{"formula": "Ta2TiMoC2", "sg": "P3m1", "xc": "DFT-r2SCAN", "a-axis length [angstrom]": 3.075, "c-axis length [angstrom]": 9.708}
{"formula": "Si5C3", "sg": "Cm", "case": "(010) surface plane, slab thickness = 8.0 Å", "xc": "vdW-DF-C09", "remark": "doubtful: the cells may differ in a second way, such as a distortion that only some of them made, so their differences needn't come from the stated change", "electronic density of states near the Fermi level (within about 0.2 eV) [states/eV per atom]": 0.087}
{"formula": "Sn3Ge3Si4", "sg": "R3m", "case": "phosphorus replacing silicon (site 1 of 4), 25% P doping", "xc": "DFT-PBE", "remark": "doubtful", "electronic density of states near the Fermi level (within about 0.4 eV) [states/eV per atom]": 0.274}
{"formula": "Hf3Ta2S6Se4", "sg": "P3m1", "case": "phosphorus replacing selenium (site 4 of 4), 1/12 substitution", "xc": "PBE+D3(BJ)", "ΔE_sub [eV]": 1.87}
{"formula": "InAlO3", "sg": "C2/m", "case": "(100) surface plane, slab thickness = 18.9 Å", "xc": "PBE0@PBE", "calculated smallest direct gap [eV]": 4.889}
{"formula": "SiSSe", "sg": "P1", "case": "phosphorus replacing selenium (site 1 of 4), 12.5% P doping", "xc": "DFT-PBEsol", "a-axis length [angstrom]": 5.874, "length of lattice vector b [angstrom]": 6.020, "c-axis length [angstrom]": 7.931, "average bond length at the dopant site (2 nearest neighbors) [angstrom]": 2.249, "lattice volume change on a per-atom basis [%]": -1.739}
{"formula": "NaNbCl6", "sg": "P21/c", "case": "sheet, 1 layer", "xc": "PBE+D3(BJ)", "ionisation energy [eV]": 7.66}
{"formula": "SnZrO4", "case": "nanosheet", "xc": "DFT-r2SCAN", "calculated band gap Eg [eV]": 3.28}
{"formula": "Si2CGe", "sg": "R3m", "xc": "PET-MAD-S 1.6 (machine-learned potential)", "volume [Å3/atom]": 15.2}
{"formula": "K4Na2MnCl8", "sg": "I4/mmm", "xc": "PBE+rVV10L+U", "net magnetic moment μ [μ_B/atom]": 0.33}
{"formula": "α-cristobalite SiO2", "case": "(001) surface plane, slab thickness = 5.1 Å", "xc": "DFT-PBE", "ionisation energy [eV]": 7.63, "experiment": "SiO2 (amorphous): ionisation energy = 9.4 eV"}
{"formula": "SnSi3Ge4", "sg": "Cm", "xc": "DFT-r2SCAN", "electronic density of states near the Fermi level (within about 0.4 eV) [states/eV per atom]": 0.053}
{"formula": "Ga2Se3", "case": "thin film exposing the (010) face, approx. thickness 12 Å, S instead of the outermost Se", "xc": "DFT-PBEsol", "ionisation energy [eV]": 5.53}
{"formula": "CaCd2P2", "sg": "P-3m1", "case": "(11-20) surface plane, slab thickness = 8.5 Å", "xc": "PBE+D3", "remark": "doubtful: it includes the strain energy of another functional's geometry", "γ_surf [J/m^2]": 1.03}
{"formula": "orthorhombic InS", "sg": "Pnnm", "xc": "DFT-PBEsol", "a-axis length [angstrom]": 4.370, "length of lattice vector b [angstrom]": 10.66, "c-axis length [angstrom]": 3.941, "volumetric mass density [g cm⁻³]": 5.316, "average nearest-neighbour interatomic distance [angstrom]": 2.514, "shortest interatomic distance [angstrom]": 2.514, "experiment": "a = 4.451, b = 10.65, c = 3.946 Å (orthorhombic, single crystal, 275 K, single-crystal X-ray diffraction, on the paper's own axes), density = 5.18 g/cm³"}
{"formula": "AlGaNP", "sg": "P3m1", "xc": "r²SCAN+D3(BJ)-ATM", "remark": "doubtful: the cell and its end members may not have kept one structure", "ΔE_mix vs. P3m1 Al2NP and P3m1 Ga2NP [meV per atom]": 62.17}